Simulation summary

## NbTeSe in P6$_{3}$mc, #186
r²SCAN+D4 results
remark: the magnetic order is undecided
magnetic moment: 0.3 μ_B/atom

## TiCrO$_{3}$ in P-1, #2
r²SCAN+U results
formation energy: -2.8 eV atom⁻¹

## PbO in Pmmn
optB86b-vdW results
cell volume per atom: 20 Å³ per atom
measured: PbO (P4/nmm): volume = 19.64 Å³/atom (diffraction)

## MgCs$_{2}$Br$_{4}$ in I4/mmm, #139
r²SCAN+rVV10 results
cell volume per atom: 36 Å³ per atom